Q: What does HSE06@PBE give for Sr2HfZrO6 in C2/m?
A: The calculated electronic band gap is 5.6 eV.

Task: estimate the GGA-PBE result for the (001) surface of rock-salt AgCl in Fm-3m (11.2 Å film).
Answer: average distance from each atom to its closest neighbor 2.771 Å, slab thickness between the outermost nuclei 8.558 Å and shortest interatomic contact 2.744 Å

Q: What does GGA-PBE give for Ir-site Sb (SbIr) in rutile IrO2 (on 1 of 8 sublattice sites) (remark: doubtful: it includes the strain energy of another functional's geometry)?
A: The ΔE_sub is 0.3 eV.

Q: What does PBE+D3(BJ) give for a neutral Bi vacancy (site 2 of 2) in kochkarite (PbBi4Te7) in P-3m1 (36-atom cell) (remark: doubtful: the moment doesn't fit the electron count, so bands are partly filled on this k-mesh)?
A: The calculated largest energy gap near the Fermi level is 0.513 eV and the calculated highest occupied to lowest unoccupied eigenvalue gap is 0.000 eV.
Experiment gives undoped PbBi4Te7 (P-3m1) a band gap of 0.2 eV.

Task: estimate the rVV10 result for a two-dimensional crystal of B2CTe in No. 160 (3-layer-thick film).
Answer: cleaving energy 0.7 J m⁻²

Task: estimate the GGA-PBEsol result for the SnO2(0001) surface in No. 152 (film thickness 6.3 Å).
Answer: E_vac − E_VBM 7.8 eV
When SnO2 (P42/mnm) is measured, the ionisation energy is 8.6 eV.

Q: What does GGA-PBEsol give for P substituting for Si in 3C-SiC in F-43m (1 in 16)?
A: The a-axis length is 4.348 Å, the doped-site bond distance d_avg, averaged over the 4 nearest neighbours is 1.818 Å and the ΔV_atom/V_atom is -0.793 %.

Task: estimate the GGA-PBE result for Mg2GeSiN4 in No. 4.
Answer: calculated electronic band gap 3.3 eV

Q: What does HSE06@PBE give for the (010) surface of GeSi2 in Imma (11.7 Å film, hydrogen-capped)?
A: The E_vac − E_VBM is 4.8 eV.

Task: estimate the SevenNet-l3i5 (machine-learned potential) result for In substituting for Cd in CdZn3Se4 in P-43m (1 in 4).
Answer: ΔE_sub 0.0 eV

Q: What does GGA-PBE give for Te-site Cl (ClTe) in CdTe (on 1 of 16 sublattice sites)?
A: The a-axis length is 6.602 Å, the doped-site bond distance d_avg, averaged over the 4 nearest neighbours is 2.932 Å and the ΔV_atom/V_atom is 0.363 %.

Task: estimate the GGA-PBE result for the (100) surface of ZnSnN2 in Pca21 (14.8 Å film).
Answer: work function φ 5.0 eV
Experimentally, ZnSnN2 (Pna21) has a work function of 4.04 eV (film, (001) face, UPS).

Task: estimate the PBE+D3(BJ) result for a two-dimensional crystal of NbSe2 in No. 194 (2-layer-thick film).
Answer: work function φ 5.6 eV
In the lab, NbSe2 (P63/mmc) shows a work function of 5.9 eV.

Q: What does HSE06@PBE give for the NaO3Cl(0 0 1) surface in No. 11 (film thickness 12.4 Å)?
A: The E_vac − E_VBM is 7.8 eV.

Q: What does rev-vdW-DF2 give for Si-site Al (AlSi) in ordered Ni2Ge0.5Si0.5 in No. 31 (on 1 of 4 sublattice sites) (remark: doubtful: it includes the strain energy of another functional's geometry)?
A: The ΔE_sub is -0.1 eV.

Task: estimate the GGA-PBEsol result for a neutral P vacancy (site 4 of 5) in B6P5As in Cm (36-atom cell) (remark: doubtful: the moment doesn't fit the electron count, so bands are partly filled on this k-mesh).
Answer: net spin magnetic moment per cell 0.558 μ_B and highest spin moment of any atom 0.064 μ_B

Task: estimate the GGA-PBEsol result for the L12 Zr3Al(1 1 1) surface (film thickness 7.5 Å).
Answer: electronic density of states near the Fermi level (within about 0.2 eV) 1.776 states/eV per atom

Task: estimate the HSE06@PBE result for a two-dimensional crystal of ordered GaTe0.5Se0.5 in No. 156 (1-layer).
Answer: calculated electronic band gap 1.9 eV
In experiments on GaTe0.5Se0.5 (alloy, monoclinic, C2/m), the band gap is 1.8 eV (nanostructure, photoluminescence).

Task: estimate the GGA-PBE result for the (001) surface of Hf2TiCN2 in I4/mmm (6.9 Å film).
Answer: surface energy γ 1.0 J m⁻²

Q: What does DFT-LDA give for a two-dimensional crystal of TiSTe in No. 156 (3-layer-thick film)?
A: The work function φ is 5.4 eV.

Q: What does PBE+D3(BJ) give for a two-dimensional crystal of ZrPtS2Se2 in No. 6 (4-layer-thick film) (remark: doubtful)?
A: The E_vac − E_VBM is 5.1 eV.

Q: What does r2SCAN+D3(BJ)-ATM give for CsCuCl2Br in Cmcm?
A: The calculated electronic band gap is 0.0 eV.

Task: estimate the r2SCAN+rVV10 result for a neutral In-site vacancy (VIn) (site 2 of 2) in Sc4In3N7 in No. 12 (28-site supercell, all Δμ = 0 relative to the elemental phases) (remark: doubtful: it includes the strain energy of another functional's geometry).
Answer: energy of formation 5.5 eV

Q: What does LAK give for Ta-site Hf (HfTa) in Ta2Si in No. 140 (with 25% hafnium)?
A: The electronic density of states near the Fermi level (within about 0.4 eV) is 0.491 states/eV per atom.

Task: estimate the r2SCAN meta-GGA result for the neutral N self-interstitial (N_i) in ordered In0.5Sc0.5N in No. 8 (36-site supercell).
Answer: maximum host-atom displacement 0.482 Å

Q: What does GGA-PBEsol give for N substituting for O (site 2 of 3) in Cd3TeO6 in P21/c (8.33% N)?
A: The a-axis length is 5.540 Å, the cell length b is 5.664 Å, the lattice parameter c is 9.794 Å, the ⟨dNN⟩ at the dopant site is 2.013 Å and the ΔV_atom/V_atom is 0.776 %.

Task: estimate the GGA-PBE result for the ordered Hf0.8Zr0.2N(0 1 0) surface in No. 71 (film thickness 4.5 Å).
Answer: surface energy γ 1.5 J m⁻²

Task: estimate the GGA-PBEsol result for the TiGe2(0 1 0) surface in No. 71 (film thickness 8.8 Å).
Answer: surface energy γ 1.6 J m⁻²

Task: estimate the GGA-PBEsol result for Br-site Cl (ClBr) in a sheet of MoAsBr (on 1 of 12 sublattice sites).
Answer: ΔE_sub -0.6 eV

Task: estimate the rigid-ion Morse (force field) result for the ZnSnO3(0 0 1) surface in No. 12 (film thickness 6.0 Å).
Answer: surface energy γ 1.1 J m⁻²

Q: What does GGA-PBEsol give for Al2TaNbO8 in Cm?
A: The average distance d_avg from Ta to the 5 nearest atoms is 1.949 Å and the average distance d_avg from Nb to the 5 nearest atoms is 1.938 Å.

Q: What does SCAN give for YAl3P2N2 in Cm?
A: The effective mass of electrons is 0.37 m_0.